At the r²SCAN level, hexagonal Nb5As6 (space group P63/mcm) shows a density of 7.314 g cm⁻³, an average nearest-neighbour interatomic distance of 2.598 Å, a unit-cell parameter a of 6.270 Å, a lattice parameter c of 12.19 Å and a mean distance between the arsenic site and the 6 closest atoms of 2.711 Å. According to r²SCAN, Hf2WSiC4 (space group P3m1) (at 4 GPa) has a ΔV/V of -2.036 %. According to PET-OMat-S (machine-learned potential), trigonal CdHg4S5 (space group P3m1) has a lowest q = 0 optical phonon frequency ν_opt (minus sign if imaginary) of 12.96 cm^-1. According to r²SCAN, monoclinic SiGe5N8 (space group Pm) (-0.75% equibiaxial strain in (001)) (remark: doubtful) has a hole effective mass (harmonic mean over directions) of 4.540 m₀. According to RPBE, C (space group Fd-3m) (+2% biaxial strain in the (001) plane) has a calculated band-gap energy of 3.5 eV. Experimentally, unstrained C (diamond, Fd-3m) has a band gap of 5.47 eV. According to PBEsol, PbGeC2 (space group P3m1) (on the lattice of PbSiC2) has a Hill-averaged shear modulus GH of 92.43 GPa, a Hill-averaged Young's modulus of 235.5 GPa, an elastic stiffness coefficient c11 of 305.1 GPa, an elastic stiffness coefficient c12 of 110.3 GPa and an elastic stiffness coefficient c13 of 88.23 GPa. According to PBE, orthorhombic TaRh2CuAl8 (space group Cmmm) has an E_f of -0.3 eV per atom. According to vdW-DF, rhombohedral GePb2C2 (space group R3m) has a D(E) averaged from about 0.2 eV below to about 0.2 eV above EF of 0.306 states/eV per atom. At the r2SCAN+D3(BJ) level, orthorhombic TaMo3S8 (space group Imm2) shows a longest Mo bond length in the first coordination shell of 2.411 Å. At the PW91 level, Ga3PAs2 (space group I-4m2) shows an E_f of -0.4 eV per atom. According to PW91, tetragonal Cs2Ge2Cl3Br3 (space group P-4m2) (using the Cs2Sn2Cl3Br3 cell parameters) has a calculated smallest direct gap of 1.408 eV. At the rev-vdW-DF2 level, trigonal ZnPb2SnO5 (space group P3m1) shows a unit-cell parameter a of 3.351 Å, a lattice parameter c of 14.81 Å, a density of 7.823 g cm⁻³, an average nearest-neighbour interatomic distance of 2.157 Å, a min. Sn–1NN distance of 2.133 Å and a longest Sn bond length in the first coordination shell of 2.194 Å. According to LDA, tetragonal ZnSn2O3 (space group P4/nmm) has a calculated band-gap energy of 0.0 eV. According to PBEsol, BeCd2HgTe4 (space group Pmm2) has a lowest q = 0 optical phonon frequency ν_opt (minus sign if imaginary) of 24.11 cm^-1. According to HSE06@PBE, rhombohedral Cd2SnSiO6 (space group R3) has a calculated smallest direct gap of 3.325 eV. According to PBE, BiSbTe3 (space group Cc) has a unit-cell parameter a of 11.66 Å, a lattice parameter b of 8.193 Å, a lattice parameter c of 7.839 Å, a density of 6.636 g cm⁻³, an average nearest-neighbour interatomic distance of 2.940 Å and a β (conventional cell) of 107.5 °. According to MACE-MPA-0 (machine-learned potential), tetragonal Bi2O2Te (space group I4/mmm) has a Hill-averaged shear modulus GH of 32.59 GPa, a Hill-averaged Young's modulus of 86.92 GPa, an elastic stiffness coefficient c11 of 142.8 GPa, an elastic stiffness coefficient c12 of 79.32 GPa, an elastic stiffness coefficient c13 of 60.24 GPa and an elastic stiffness coefficient c33 of 110.6 GPa. According to LDA, cubic CuCo2O4 (space group Fd-3m) (+1.6% equibiaxial strain in (001)) has a magnetic moment of 0.1 Bohr magnetons per atom. At the PET-OMat-S (machine-learned potential) level, trigonal Ir2TlGe2 (space group P-3m1) shows a Hill-averaged shear modulus GH of 20.24 GPa, a Hill-averaged Young's modulus of 57.78 GPa, an elastic stiffness coefficient c11 of 138.2 GPa, an elastic stiffness coefficient c12 of 116.9 GPa, an elastic stiffness coefficient c13 of 104.0 GPa and an elastic stiffness coefficient c33 of 336.0 GPa. At the HSE06@PBE level, rhombohedral MgCdTe2 (space group R3m) shows a calculated smallest direct gap of 2.100 eV. At the LDA level, monoclinic Ti4FeS8 (space group C2/m) shows a D(E) averaged from about 0.4 eV below to about 0.4 eV above EF of 0.536 states/eV per atom. At the PET-OMat-S (machine-learned potential) level, monoclinic PdNi3Si4 (space group Pm) shows a lowest q = 0 optical phonon frequency ν_opt (minus sign if imaginary) of 125.2 cm^-1. At the PW91 level, tetragonal InSc2N3 (space group I4/mmm) shows a calculated band-gap energy of 0.6 eV. According to PET-MAD-S 1.6 (machine-learned potential), monoclinic Y6ScGaN8 (space group P2/m) has a Hill-averaged shear modulus GH of 98.54 GPa and a Hill-averaged Young's modulus of 244.8 GPa. At the PBEsol level, triclinic Ga3AlSb4 (space group P1) (Cm-type order, 42% pairs of dissimilar atoms) shows an energy relative to the Pm ordering of -0.066 meV per atom. At the PBE+D3(BJ) level, trigonal La2S2Se (space group P-3m1) (remark: without LO-TO splitting) shows a top zone-centre optical mode of 260 cm^-1. At the PBE+U level, trigonal LiZnFeF6 (space group P-31c) shows a largest single-site spin moment (m_max) of 4.420 μB. At the PBEsol level, orthorhombic PdPtSn2 (space group Pmn21) (using the PdNiSn2 cell parameters) shows an average nearest-neighbour interatomic distance of 2.627 Å and a mean distance between the platinum site and the 10 closest atoms of 2.816 Å. At the PBEsol level, orthorhombic NaScSe2O6 (space group Pnma) ([010], [100] shear strain component = +2.25%) (remark: doubtful: the cell may not be fully relaxed) shows a conduction-band effective mass of 3.26 m₀. According to optB86b-vdW, rutile MoO2 (space group P42/mnm) (at 5 GPa) has a D(E) averaged from about 0.2 eV below to about 0.2 eV above EF of 0.468 states/eV per atom, a spin polarization ratio near the Fermi energy of 32.38 % and a largest single-site spin moment (m_max) of 1.711 μB. According to r²SCAN, cubic Sr2HfZrO6 (space group Fm-3m) has an average volume per atom of 14 Å3/atom. According to PET-OMat-S (machine-learned potential), trigonal Cs2PtC2 (space group P-3m1) has an average volume per atom of 30 Å3/atom. In experiments on Cs2PtC2 (P-3m1), the volume is 28.71 Å³/atom (diffraction).